{"formula": "In2Ru", "sg": "Fddd, #70", "case": "under 3 GPa", "xc": "r2SCAN", "lattice constant a [Å]": 5.170, "lattice constant b [Å]": 8.775, "lattice constant c [Å]": 9.466, "density [g/cm³]": 10.23, "mean distance to the nearest neighbour [Å]": 2.776, "mean distance from the In site to its 10 nearest neighbours [Å]": 2.896}
{"formula": "P2YZr", "sg": "P4/mmm, #123", "xc": "MACE-MPA-0 (machine-learned potential)", "shear modulus (Hill average) [GPa]": 76.89, "Young's modulus (Hill average) [GPa]": 187.2, "elastic constant C11 [GPa]": 203.0, "elastic constant C12 [GPa]": 99.57, "elastic constant C13 [GPa]": 28.26, "elastic constant C33 [GPa]": 274.1}
{"formula": "Al3InN4", "sg": "Pm, #6", "xc": "PBE0@PBE", "calculated band gap [eV]": 4.01}
{"formula": "rhombohedral AlBiO3", "sg": "R3c, #161", "xc": "PBEsol", "remark": "without LO-TO splitting", "highest zone-center phonon frequency [cm⁻¹]": 720}
{"formula": "BaMg4Ga2Si", "sg": "P4/mmm", "xc": "HSE12", "density of states within about 0.2 eV of the Fermi level [states/eV per atom]": 0.272}
{"formula": "PtPd2", "sg": "Cmcm", "case": "-4.5% uniaxial strain along [001]", "xc": "rev-vdW-DF2", "volume [Å³ per atom]": 15.1}
{"formula": "ceria (CeO2)", "sg": "Fm-3m, #225", "case": "uniaxial strain ε = +1.5% along [001]", "xc": "revTPSS", "energy relative to the unstrained cell [meV/atom]": 2.618, "uniaxial stress, positive in tension [GPa]": 4.418}
{"formula": "Hf2S4SeSnTe", "sg": "Cm, #8", "case": "+3.38% shear, axes [100] and [010]", "xc": "HSE06+D3(BJ)", "remark": "doubtful", "calculated smallest direct gap [eV]": 1.196}
{"formula": "tetragonal BaNi2As2", "sg": "I4/mmm", "xc": "rSCAN", "calculated band gap [eV]": 0.00, "experiment": "band gap 0 eV (metallic, no gap)"}
{"formula": "F6GaNb", "sg": "P312, #149", "xc": "rMS-RPBEl", "hole mass (harmonic mean over directions) [m_e]": 1.558}
{"formula": "B2O6PbSi", "sg": "R-3, #148", "xc": "LDA", "remark": "doubtful", "hole mass (harmonic mean over directions) [m_e]": 1.482}
{"formula": "Cs2PbCl2At2", "sg": "I4/mmm", "case": "at 1.5 GPa", "xc": "r2SCAN", "lattice constant a [Å]": 5.601, "lattice constant c [Å]": 18.75, "density [g/cm³]": 5.442, "mean distance to the nearest neighbour [Å]": 3.172}
{"formula": "Ge3S4Te2", "sg": "P3m1, #156", "xc": "r2SCAN+rVV10", "remark": "without LO-TO splitting", "highest zone-center phonon frequency [cm⁻¹]": 391}
{"formula": "inverse Heusler CoMn2Si", "xc": "PET-OMat-S (machine-learned potential)", "lowest optical phonon at the zone centre (negative if imaginary) [cm⁻¹]": 259.3}
{"formula": "cubic double perovskite MnO6Sr2Te", "xc": "MACE-MPA-0 (machine-learned potential)", "remark": "not the ground state", "Poisson's ratio (Hill average)": 0.284, "longitudinal speed of sound in a polycrystal [km/s]": 5.996, "transverse speed of sound in a polycrystal [km/s]": 3.295, "elastic Debye temperature [K]": 456.6}
{"formula": "Co2HfSi2", "sg": "I4/mmm, #139", "case": "+2% equibiaxial strain in (110)", "xc": "r2SCAN", "lattice constant a [Å]": 3.717, "lattice constant c [Å]": 9.745, "density [g/cm³]": 8.701, "mean distance to the nearest neighbour [Å]": 2.361, "shortest distance from Hf to its first shell of neighbours [Å]": 2.847, "longest distance from Hf to its first shell of neighbours [Å]": 3.064}
{"formula": "Cu2MgS2SiTe2", "sg": "Fmm2, #42", "xc": "HSE06", "formation energy [eV per atom]": -0.58}
{"formula": "AgCa6Pt", "sg": "Amm2, #38", "case": "uniaxial strain ε = +2.25% along [010]", "xc": "r2SCAN", "lowest optical phonon at the zone centre (negative if imaginary) [cm⁻¹]": 55.99}
{"formula": "Mo3Ta5", "sg": "P4/mmm, #123", "xc": "r2SCAN", "resistivity from phonons at 300 K (in the basal plane) [μΩ cm]": 10.02, "resistivity from phonons at 300 K (along c) [μΩ cm]": 17.55, "electron-phonon coupling constant λ": 0.657, "electrons' mean free path at 300 K [nm]": 7.274}
{"formula": "Ba2CaO6Se", "sg": "Fm-3m, #225", "xc": "mBEEF", "volume [Å³ per atom]": 14.1}
{"formula": "Ga2Se2Te", "sg": "I41md, #109", "case": "uniaxial strain ε = -1% along [001]", "xc": "r2SCAN+SOC", "volume [Å³ per atom]": 29.0, "experiment": "unstrained Ga2Se2Te (I41md): volume 28.26 Å³/atom (diffraction)"}
{"formula": "Ca2MgS2Te", "sg": "C2/c, #15", "xc": "EV93", "remark": "doubtful", "mean electron effective mass [electron masses]": 0.48}
{"formula": "ZrMo2N3", "sg": "P4/nmm", "xc": "r2SCAN", "density [g/cm³]": 8.429, "mean distance to the nearest neighbour [Å]": 2.178, "lattice constant a [Å]": 3.065, "lattice constant c [Å]": 13.63, "mean distance from the Mo site to its 6 nearest neighbours [Å]": 2.207}
{"formula": "IrSiTa", "sg": "F-43m, #216", "case": "under biaxial strain of -2.25% in the (001) plane, other dimensions fixed", "xc": "evGW0@r2SCAN", "calculated band gap [eV]": 1.04}